Simulation summary

[r2SCAN+U] MnGa7Mo8O32 (space group Fmm2): total magnetic moment per atom = 0.00 μ_B/atom
[DFT (r2SCAN)] V2AlB6 (space group P6/mmm): total magnetic moment per atom = 0.00 μ_B/atom
[DFT (r2SCAN)] Y2MgNi2 (space group P4/mbm), (201) surface, no spin: vacuum work function = 3.34 eV
[DFT (r2SCAN)] Nb4SiC3 (space group P63/mmc), neutral Si vacancy (V_Si): vacancy-induced Δμ_tot = 0.00 μB
[DFT (r2SCAN)] YMoN2 (space group P63/mmc): bulk modulus K = 238 GPa
[r2SCAN+rVV10] sodium indate (space group R-3m): ρ_calc = 5.77 g/cm³, energy relative to competing phases = -182 meV/atom, E_coh = 4.30 eV per atom
[DFT (r2SCAN)] Pr2Al3Si (space group Pmm2): rigidity modulus = 58 GPa, Young's modulus of elasticity = 138 GPa
[DFT (r2SCAN)] BaLaMgRuO6 (space group I-4), (100) surface: VBM depth below vacuum = 5.52 eV
[hybrid DFT (HSE06)] La8InAl7O24 (space group Pm-3m): enthalpy of formation = -3.29 eV per atom
[r2SCAN+rVV10] Cu2ZrTe3 (space group C2/m): elongation of the equilibrium morphology = 1.37, flatness of the Wulff polyhedron = 1.48, Wulff area ratio A_{hkl}/A_total for the dominant form = 35 %, Wulff-averaged surface energy = 0.46 J m-2, formation energy of a 5 nm nanoparticle = -0.494 eV per atom, sphericity (Wulff construction) = 0.85
[r2SCAN+rVV10] SrEr2O4 (space group Pnma): enthalpy of formation = -3.76 eV per atom
[hybrid DFT (HSE06)] AgHg2GaSe4 (space group I-42m): computed energy band gap = 0.60 eV
[hybrid DFT (HSE06)] thorium orthogermanate (space group I41/amd): total magnetic moment per atom = 0.00 μ_B/atom
[r2SCANh] In7AlSi8O28 (space group C2): cell volume per atom = 11.6 Å3/atom
[DFT (r2SCAN)] YAG (Y3Al5O12) (space group Ia-3d): ρ_calc = 4.55 g/cm³, energy relative to competing phases = -21 meV/atom, E_coh = 6.80 eV per atom [experiment: density 4.56 g/cm³ (garnet, cubic)]
[DFT (r2SCAN)] (100) Y4C5 surface (space group Pbam): vacuum work function = 3.39 eV
[RPBE] (11-20) MnCo5Al4 surface (space group R-3m), slab: large: DFT (RPBE) adsorption energy for N* = -0.75 eV, DFT (RPBE) adsorption energy for O* = -0.74 eV, RPBE adsorption energy of N relative to that of O = -0.01 eV
[DFT (r2SCAN)] BaO2·8H2O (space group C2/c): ρ_calc = 2.21 g/cm³, energy relative to competing phases = 13 meV/atom, E_coh = 3.68 eV per atom [experiment: BaO2(H2O)8 (phase not stated): density 2.292 g/cm³]
[DFT (r2SCAN)] (110) Zr3TaN2 surface (space group Cmcm): γ_surf = 2.43 J m-2
[DFT (r2SCAN)] (210) rutile tin(IV) oxide surface (space group P42/mnm): γ_surf = 1.61 J m-2
[r2SCAN+rVV10] Cu2CdSnSe3S (space group Cm): rigidity modulus = 22 GPa, Young's modulus of elasticity = 60 GPa
[DFT (r2SCAN)] (001) Ti4O5 surface (space group I4/m): adsorption energy E_ads of H at the r2SCAN level = -0.35 eV
[r2SCAN+rVV10] full-Heusler Co2FeGe: total magnetic moment per atom = 1.50 μ_B/atom [experiment: net moment 1.44 μB/atom]
[r2SCAN+rVV10] tetraindium tritelluride (space group Pnnm): total magnetic moment per atom = 0.00 μ_B/atom